In experiments on unstrained Cs2MnS2 (Ibam), the volume is 33.54 Å³/atom (diffraction).
Task: estimate the PET-OMat-S+D3(BJ) (machine-learned potential) result for Cs2MnS2 (Ibam) (-1.5% uniaxial strain along [001]).
Answer: volume 32 Å³ per atom

Q: What does r2SCAN give for monoclinic W<sub>2</sub>Mo<sub>2</sub>Ru<sub>3</sub>Rh (#6) (uniaxial [100] strain of -1.2%)?
A: The lattice constant a is 6.452 Å, the lattice constant b is 2.774 Å, the lattice constant c is 6.555 Å, the density is 13.71 g/cm³, the mean distance to the nearest neighbour is 2.705 Å and the shortest distance from Mo to its first shell of neighbours is 2.694 Å.

Q: What does GW (G0W0@PBEsol) give for In2GaP3 (Imm2) (+1.5% uniaxial strain along [100], other dimensions held)?
A: The calculated smallest direct gap is 1.558 eV.

Q: What does r2SCAN give for monoclinic FePb<sub>2</sub>TaO<sub>6</sub> (#12)?
A: The net magnetic moment is 0.5 μB per atom.

Q: What does PBE give for alpha-Si3N4 (P31c) (-2.25% biaxial strain in the (0001) plane)?
A: The strain normal to the (0001) plane is 1.334 %.

Task: estimate the PBEsol result for tetragonal IrPt (#123).
Answer: density 22.11 g/cm³, mean distance to the nearest neighbour 2.737 Å, lattice constant a 2.746 Å, lattice constant c 3.858 Å and mean distance from the Ir site to its 12 nearest neighbours 2.740 Å

Task: estimate the optB88-vdW result for a two-dimensional structure of BiCl<sub>3</sub>.
Answer: electron affinity 4.7 eV

Q: What does PBEsol give for trigonal CoNiSn<sub>2</sub> (#164)?
A: The volume is 17 Å³ per atom.

Q: What does LAK give for orthorhombic TiMo<sub>2</sub>NbO<sub>8</sub> (#35) (at the lattice parameters of TiV<sub>2</sub>NbO<sub>8</sub>)?
A: The density of states within about 0.4 eV of the Fermi level is 0.304 states/eV per atom.

Q: What does PBE give for orthorhombic Ti<sub>4</sub>CN<sub>3</sub> (#65) ((100) in-plane biaxial strain of +1%, no out-of-plane cell relaxation)?
A: The mean distance to the nearest neighbour is 2.138 Å, the shortest distance from C to its first shell of neighbours is 2.130 Å and the longest distance from C to its first shell of neighbours is 2.136 Å.

Q: What does PET-OMAD-S (machine-learned potential) give for HfZrO4 (P21/m)?
A: The volume is 11 Å³ per atom.

Q: What does PET-OMat-S (machine-learned potential) give for orthorhombic HfTiN (#65) (uniaxial [001] strain of +3.6%)?
A: The volume is 14 Å³ per atom.

Task: estimate the r2SCAN result for a two-dimensional structure of GaSe.
Answer: calculated smallest direct gap 2.587 eV

Q: What does Stillinger-Weber (force field) give for tetragonal Zn<sub>2</sub>SSe (#115) (+3% biaxial strain parallel to (001))?
A: The volume is 22 Å³ per atom.

Task: estimate the PET-OMAD-S (machine-learned potential) result for HfV2Si6 (C222).
Answer: formation energy -0.5 eV per atom

Task: estimate the MACE-MPA-0+D3(BJ) (machine-learned potential) result for ScAlN2 (C2/m) (-0.8% biaxial strain in the (010) plane).
Answer: volume 10 Å³ per atom